First-principles data

Q: What does GGA-PBE give for hcp hafnium (P63/mmc) (at 1.5 GPa)?
A: The volume is 22 Å³ per atom.
In experiments on Hf (P63/mmc) at ambient pressure, the volume is 22.35 Å³/atom (diffraction).

Task: estimate the LDA result for Ge2As2Te5 (P-3m1) (-1.6% biaxial strain in the (0001) plane).
Answer: volume 25 Å³ per atom

Q: What does GGA-PBE give for MgS2 (R-3m)?
A: The volume is 22 Å³ per atom.

Task: estimate the GFN1-xTB (tight binding) result for GeSn2 (P-3m1) (at 1.5 GPa).
Answer: volume 29 Å³ per atom

Q: What does GGA-PBE give for Mg14SiPb (Amm2)?
A: The volume is 23 Å³ per atom.

Task: estimate the GGA-PBEsol result for Ca3BN3 (P4/mmm) (+1.5% uniaxial strain along [100]).
Answer: volume 14 Å³ per atom
When unstrained Ca3BN3 (P4/mmm) is measured, the volume is 14.78 Å³/atom (diffraction).

Task: estimate the GGA-PBE result for BaCo8P4 (I4/m).
Answer: volume 13 Å³ per atom

Q: What does GGA-PBE give for Pb4SSe2Te (C2/m) (+2% uniaxial strain along [010])?
A: The volume is 31 Å³ per atom.